WC gives NbPt6Ni2 in C2/m (remark: doubtful: it includes the strain energy of another functional's geometry) a formation energy from the elements of -0.34 eV/atom. DFT (PBEsol) predicts that Mg4Se3S in P-43m has an elastic Debye temperature θD of 260.6 K. PET-OMat-S+D3(BJ) (machine-learned potential) predicts that Sb2Te3 in C2/m has a cell volume per atom of 31.9 A^3/atom. Measurements on Sb2Te3 (R-3m) find a volume of 31.97 Å³/atom (302 K, diffraction). DFT-LDA gives a neutral vacant S site (site 1 of 2) in VS2N3Br2 in P-1 (32-site supercell) (remark: doubtful: the moment doesn't fit the electron count, so bands are partly filled on this k-mesh) a calculated maximum gap around the Fermi energy of 0.309 eV and a calculated E_gap (HOMO-LUMO) of 0.000 eV. DFT-LDA gives substitutional P in rhombohedral graphite (C) (1 out of 64) (remark: doubtful: it includes the strain energy of another functional's geometry) a ΔE_sub of 3.42 eV. r2SCAN+rVV10 predicts that a neutral Te vacancy (site 6 of 8) in WMo2VTe8 in P3m1 (36-atom cell) has an average outward breathing displacement of the defect's nearest neighbours of 0.483 Å and a maximum host-atom displacement of 1.700 Å. HSE06 hybrid DFT predicts that La3AgAl3Ge2(10-10) surface in P-62m (12.6 Å thick film) (remark: doubtful: it includes the strain energy of another functional's geometry) has a surface energy per unit area of 0.94 J/m^2. HSE06 hybrid DFT gives In2B25P27 in I-4m2 (intermediate defect pair) a calculated maximum gap around the Fermi energy of 1.581 eV, a calculated E_gap (HOMO-LUMO) of 1.581 eV and a pair interaction energy (negative = attractive) of -0.819 eV. HSE06 hybrid DFT gives In substituting for Hg (site 3 of 4) in Hg4Zn3Se2Te5 in Cm (1 in 12) (remark: doubtful: it includes the strain energy of another functional's geometry) a ΔE_sub of 0.01 eV. HISS predicts that Nb2CN(11-20) surface in P3m1 (6.2 Å thick film) has a work function Φ of 3.84 eV. DFT (PBEsol) predicts that ScAlTa2O8 in Cmmm has a formation energy from the elements of -3.08 eV/atom. AM05 predicts that CaPb2SnTeS3 in Pm (remark: doubtful: it includes the strain energy of another functional's geometry) has a mixing enthalpy with respect to P2/m CaPb2SnTe4 and P2/m CaPb2SnS4 of 23.07 meV atom⁻¹. HSE06+D3(BJ) gives a nanosheet of CuSe2Cl in P2_1/c (1 monolayer) a calculated electronic band gap of 1.81 eV. In experiments on bulk CuSe2Cl (P21/c), the optical gap is 1.6 eV (single crystal, 298 K, spectral reflectance). DFT (PBEsol) predicts that Si substituting for Ge in β-MoGe2 in I4/mmm (1 in 18) has a density of states within about 0.4 eV of the Fermi energy of 0.244 states/eV per atom. HSE06 hybrid DFT gives a neutral vacant Fe site in ScFe4Ga4Al4 in I4/mmm (26-site supercell) a density of states within about 0.4 eV of the Fermi energy of 0.301 states/eV per atom, a DOS spin polarization near EF of -26.01 %, a net μ_spin per cell of 15.84 μ_B and a maximum local spin moment of 2.626 μ_B. r2SCAN meta-GGA predicts that a neutral vacant Cu site (site 2 of 3) in NiCu3 in C2/m (32-site supercell) has an average outward breathing displacement of the defect's nearest neighbours of -0.029 Å and a maximum host-atom displacement of 0.051 Å.